Computed values

Calculations on Pb<sub>2</sub>CdS<sub>2</sub>Se (P-3m1) with HSE06 yield a lattice constant a of 4.144 Å, a lattice constant c of 10.17 Å, a density of 7.358 g/cm³ and a mean distance to the nearest neighbour of 2.895 Å.
Calculations on Zr3S4Te2 (P-3m1) (at 3 GPa) with r2SCAN+rVV10 yield a lattice constant a of 3.714 Å, a lattice constant c of 17.81 Å, a density of 5.130 g/cm³, a mean distance to the nearest neighbour of 2.620 Å, a shortest distance from Te to its first shell of neighbours of 2.883 Å and a longest distance from Te to its first shell of neighbours of 2.883 Å.
When GdRbS2 (R-3m) is measured, a = 4.11 Å (X-ray diffraction). With PBEsol, we obtain for GdRbS2 (R-3m) a lattice constant a of 4.065 Å, a lattice constant c of 22.65 Å, a density of 4.716 g/cm³, a mean distance to the nearest neighbour of 2.899 Å and a mean distance from Rb to its 6 nearest neighbours of 3.291 Å.
With r²SCAN, we obtain for Sc2SSe2 (Immm) (at 2 GPa) a lattice constant a of 3.705 Å, a lattice constant b of 5.363 Å, a lattice constant c of 11.31 Å, a density of 4.135 g/cm³, a mean distance to the nearest neighbour of 2.614 Å and a shortest distance from Sc to its first shell of neighbours of 2.579 Å.